Simulation summary

r²SCAN predicts that Na2Cd2PBi (Cm) has a mean atomic volume of 25.6 Å3/atom.
GGA-PBEsol gives Lu4Sn3GeO14 (R-3m) a median optical transition energy of 8.680 eV and a mixing energy relative to Lu2Sn2O7 and Lu2Ge2O7 in the Fd-3m structure of 3.277 meV/atom.
vdW-DF-cx gives BaW2O6 (C2/m) (remark: doubtful) a theoretical width of the largest electronic gap close to E_F of 1.398 eV.
GGA-PBEsol gives the (11-20) surface of NbAuAl (P-6m2) (13.1 Å film) a density of states within about 0.2 eV of the Fermi energy of 0.630 states/eV per atom.
HSE12s gives the (11-20) surface of ZrNbCAs (P-3m1) (8.4 Å film) (remark: doubtful: the differences between the cells may be largely numerical noise or rounding) a work function φ of 3.95 eV.
r2SCAN+D3(BJ) gives a 2D sheet of SrTl2O2 (R-3m) (2 layers) a valence band maximum below the vacuum level of 5.21 eV.
r2SCAN+rVV10 predicts that a V_Fe (q = 0) center (next to 6 Fe and 2 Ti) in TiFe7 (Im-3m) (32-atom cell, Ti-rich) (remark: doubtful: it includes the strain energy of another functional's geometry) has an E_form of 1.77 eV.
HSE gives LaCuZnGa2 (I-4m2) a theoretical E_g of 0.00 eV.
r²SCAN gives Fr3CsCuBr3 (Amm2) a θ_D from elastic constants of 90.24 K.
rev-vdW-DF2 predicts that Mo3WSe4S4 (Cm) (remark: doubtful: it includes the strain energy of another functional's geometry) has a ΔH_f of -0.83 eV/atom.
HSE gives U2Ni3Al (P63/mmc) a density of states within about 0.4 eV of the Fermi energy of 0.602 states/eV per atom, a spin polarization near E_F of 18.06 % and a maximum local spin moment of 1.532 Bohr magnetons.
DFT-LDA predicts that a thin film exposing the (100) face of HfPt2Cu (about 8 Å thick ({110} on the underlying tetragonal axes), with Ag for the outermost Cu) has a work function φ of 4.93 eV.
r2SCAN+D3(BJ)-ATM gives Hg3S2Se (Cc) a mean atomic volume of 26.8 Å3/atom.
DFT-LDA predicts that a Sn_Al center (site 5 of 8) in ordered AlP0.5As0.5 (P3m1) (1 in 32) (remark: doubtful: the moment doesn't fit the electron count, so bands are partly filled on this k-mesh) has a theoretical width of the largest electronic gap close to E_F of 0.556 eV and a theoretical E_gap (HOMO-LUMO) of 0.000 eV.
HSE06+D3(BJ) predicts that a V_Te (q = 0) center (site 1 of 2) in Hf5S6Se2Te2 (Cm) (30-atom cell) has a theoretical width of the largest electronic gap close to E_F of 0.843 eV and a theoretical E_gap (HOMO-LUMO) of 0.000 eV.
SCAN+rVV10 gives F substituting for O (site 4 of 4) in KSO4 (P-1) (1 in 16) a total magnetic moment per cell of 1 Bohr magnetons and a maximum local spin moment of 0.470 Bohr magnetons.
r²SCAN predicts that the (100) surface of BaPd2GeAs (I4/mmm) (4.4 Å film) has a surface energy per unit area of 1.01 J/m².
GGA-PBEsol gives the (110) surface of Ti3MnPd4 (P4/mmm) (10.9 Å film) a density of states within about 0.2 eV of the Fermi energy of 0.845 states/eV per atom, a spin polarization near E_F of -18.17 % and a maximum local spin moment of 2.015 Bohr magnetons.
GGA-PBEsol gives Sr2P2O7 (C2/m) a hole effective mass m_h* harmonically averaged over directions of 2.672 m_0, a VRH shear modulus G of 26.59 GPa, a Hill Young's modulus E_H of 71.93 GPa, a ν_H of 0.353 and a longitudinal sound speed in the polycrystalline material of 5.692 km s⁻¹.
r²SCAN predicts that MnFePt2Ni8 (C2/m) has an average distance between Mn and its 12 nearest neighbours of 2.593 Å and an average distance between Fe and its 12 nearest neighbours of 2.574 Å.
r2SCAN+rVV10 predicts that Sn2Pt2S3Se5 (P3m1) has a density of states within about 0.4 eV of the Fermi energy of 0.139 states/eV per atom.
r²SCAN predicts that Tl substituting for In in In2MnTeO8 (Cmmm) (25% Tl) has a total magnetic moment per cell of 6 Bohr magnetons and a maximum local spin moment of 2.660 Bohr magnetons.
GGA-PBEsol gives the (100) surface of Mo4Cr3 (I4/mmm) (7.5 Å film) a work function φ of 4.17 eV.
HSE gives a V_Ta (q = 0) center in Ti5Ta2Pd (Fmm2) (32-atom cell, from the pure elements) (remark: doubtful: it includes the strain energy of another functional's geometry) an E_form of 1.69 eV.
DFT-LDA gives a 2D sheet of α-SnSe (Pnma) (3 layers) a valence band maximum below the vacuum level of 4.78 eV. Experimentally, SnSe (orthorhombic (GeS-type, Pnma)) has an ionisation energy of 4.92 eV ((100) face, XPS secondary cut-off).
HSE predicts that the (010) surface of Sr2Ag2In (C2/c) (12.2 Å film) has a work function φ of 2.90 eV.
MS1 gives a S_Cl center (site 1 of 3) in CsAlCl4 (Pnma) (1 in 32) a total magnetic moment per cell of 1.006 Bohr magnetons and a maximum local spin moment of 0.523 Bohr magnetons.
HSE gives the (001) surface of CrNiP (Pnma) (6.7 Å film) (remark: not the ground state) a theoretical E_g of 0.00 eV.
r²SCAN gives the (11-20) surface of Ru3RhPt2 (P3m1) (6.8 Å film) a surface energy per unit area of 2.86 J/m².
r2SCAN+rVV10 gives a P_Ga (q = 0) center (site 2 of 3) in InGa3P3As (R3m) (32-atom cell) a theoretical E_gap (HOMO-LUMO) of 0.000 eV.
GGA-PBEsol predicts that a S_O center (next to 2 Zr) in Gd2Zr2O7 (Fd-3m) (1 in 28) has a theoretical width of the largest electronic gap close to E_F of 2.756 eV and a theoretical E_gap (HOMO-LUMO) of 2.756 eV.
DD-RSH-CAM predicts that a P_O center (next to 1 Te) in gamma-TeO2 (P212121) (12.5% P) has a theoretical E_gap (HOMO-LUMO) of 2.058 eV, a total magnetic moment per cell of 1 Bohr magnetons and a maximum local spin moment of 0.562 Bohr magnetons.